Crystal	Space group	System	Method	Remark	Result	lab value
NiPd₆Sb	Fm-3m	-	r²SCAN	-	max. atomic moment 1.28 μ_B; magnetization 0.00 T; magnitude of the spin polarization at the Fermi level 0.00 %; E(lowest non-FM order) − E(FM) -6 meV per magnetic atom	-
GeSi₂Te₅	P-3m1	-	r2SCAN+rVV10	-	ΔHf 0.09 eV/atom	-
In₅W₈O₂₀	P2₁/c	-	r²SCAN	-	ΔHf -1.88 eV/atom	-
HfInBiSe	Cmm2	-	r2SCAN+rVV10	-	D_calc 9.72 g/cm3; signed distance to the hull of all other phases (positive above) 44 meV/atom; cohesive energy 4.31 eV/atom; electronic density of states at the Fermi level N(EF) 0.21 per eV per atom	-
HgGa₂S₂	Pbca	-	r2SCAN+rVV10	-	magnetic moment 0.00 μ_B/atom	-
Zn₂Co₃IrS₈	P-43m	-	r²SCAN	-	D_calc 5.52 g/cm3; signed distance to the hull of all other phases (positive above) 23 meV/atom; cohesive energy 4.06 eV/atom	-
Fe₃RhSi₄	R3	-	r²SCAN	the magnetic order is undecided	max. atomic moment 1.26 μ_B; magnetization 0.41 T; magnitude of the spin polarization at the Fermi level 74 %; E(lowest non-FM order) − E(FM) 3 meV per magnetic atom	-
TaSiAs	P4/nmm	-	r²SCAN	-	bulk modulus 169 GPa	-
Si₂O₃F₂	P6mm	-	r²SCAN	-	shear modulus 20 GPa; modulus of elasticity in tension 52 GPa	-
MgInMoO₄	Imma	start: HSE06	G0W0@HSE06	-	QP energy gap Eg from HSE06-based G0W0 2.20 eV; minimum direct quasiparticle gap within a single spin channel (G_0W_0, HSE06 starting point) 2.40 eV; CBM exchange splitting (G0W0, HSE06 starting point) 0.00 eV; VBM exchange splitting ΔEex (G₀W₀/HSE06) 0.00 eV	-
Zn₃Mn₅O₈	I-43m	-	r2SCANh	-	calculated E_gap 1.32 eV	-
TiMoO₄F₂	P2₁/m	gap: HSE06, wavelength: 589, thickness: 500	r2SCAN+rVV10	-	calculated Kane energy parameter of the lowest vertical band-to-band transition 0.75 eV	-
Mg₂(SO₄)S	C2/m	-	r2SCAN+rVV10	-	calculated E_gap 3.71 eV	-
Ni₆Ga₃SiAs₂	Pmn2₁	-	r²SCAN	-	D_calc 7.82 g/cm3; cohesive energy 4.26 eV/atom; electronic density of states at the Fermi level N(EF) 0.298 per eV per atom	-
AlTaO₄	C2/m	-	GW (G0W0@r2SCAN)	-	calculated E_gap 6.71 eV	-
Cu₃FeGaRh₃O₉	P3m1	-	r2SCAN+U+rVV10	-	net moment per magnetic atom from an unconstrained noncollinear calculation 0.00 μ_B	-
NaY₃Fe₄Sn₁₂(100) slab	Pm-3n	-	r²SCAN	-	surface energy σ 0.72 J m⁻²	-
Cs₅KAsI₃	P4/nmm	-	r2SCAN+rVV10	-	ΔHf -1.24 eV/atom	-
ThMo₂Tc₃O₁₄	R-3m	-	r2SCAN+U	-	volume per atom 15.6 Å3/atom	-
ScGaHfO5	Cc	-	r²SCAN	-	D_calc 6.86 g/cm3; signed distance to the hull of all other phases (positive above) 86 meV/atom; cohesive energy 6.63 eV/atom	-
Sb₂Se₂S	P-3m1	-	HSE	-	calculated E_gap 0.39 eV	Sb2Se2S (alloy, Pnma): band gap 1.25 eV (nanostructure, optical absorption)
MgMn₃O₄	P6₃mc	-	r2SCAN+U	-	bulk modulus 120 GPa	-
BrF₅	Cmc2₁	-	diffusion Monte Carlo on cohesion (with LDA's fixed nodes)	-	DMC cohesive energy 1.71 eV/atom	-
CoFe₃V₂O₁₀	P2₁/c	-	r2SCAN+U	-	D_calc 4.14 g/cm3; signed distance to the hull of all other phases (positive above) 35 meV/atom	-